r2SCAN0 run on rhombohedral zirconium diselenide [R-3m], at 2 GPa finished: computed smallest valence-to-conduction band gap at the same k-point = 2.616 eV; vs experiment: ZrSe2 (P-3m1) at ambient pressure: smallest direct gap = 1.61 eV
hybrid DFT (HSE06) run on tetragonal MgLaGe2 [P4/mmm] finished: bulk modulus K = 63 GPa
DFT (LDA) run on monoclinic ZrSc2Fe3Pt6 [C2/m] (remark: doubtful: it includes the strain energy of another functional's geometry) finished: formation energy = -0.7 eV/atom
DFT (r2SCAN) run on SnTaNbO6 [Cm], +1% biaxial strain in the (001) plane finished: cell volume per atom = 15 Å^3/atom
PET-MAD-S 1.6 (machine-learned potential) run on Sc4ZnCd3Sn4 [Imm2] finished: cell volume per atom = 21 Å^3/atom
DFT (r2SCAN) run on Co5Al3 [Im-3m] finished: density = 6.827 g/cm^3, average nearest-neighbor distance = 2.457 Å, lattice parameter a = 5.675 Å, avg. NN distance at the Co site (8 neighbors) = 2.457 Å
DD-r2SCANH run on cubic SrCaAuSb [F-43m], +1.5% uniaxial strain along [100], other dimensions held finished: computed smallest valence-to-conduction band gap at the same k-point = 0.905 eV
r2SCAN-L run on tetragonal Zr8Pt2AgAu [I4/mmm], -2.4% biaxial strain in the (100) plane, other dimensions held finished: computed bandgap = 0.0 eV
DFT-PBEsol run on tetragonal AgNi2AlO4 [I-42m], -1.2% biaxial strain in the (110) plane finished: minimum optical phonon frequency ω_min at the Γ point (imaginary modes negative) = 50.78 cm^-1
MACE-MPA-0+D3(BJ) (machine-learned potential) run on alpha-Bi2SeO5, -0.8% uniaxial strain along [001] finished: strain energy per atom = 0.293 meV/atom, σ (uniaxial, tension positive) = -0.720 GPa
hybrid DFT (HSE06) run on tetragonal ordered Hg0.8Cd0.2S [I-4m2] (remark: doubtful: it includes the strain energy of another functional's geometry) finished: formation energy = -0.3 eV/atom
N12 run on tetragonal TiZrIn [I4mm] finished: formation energy = -0.2 eV/atom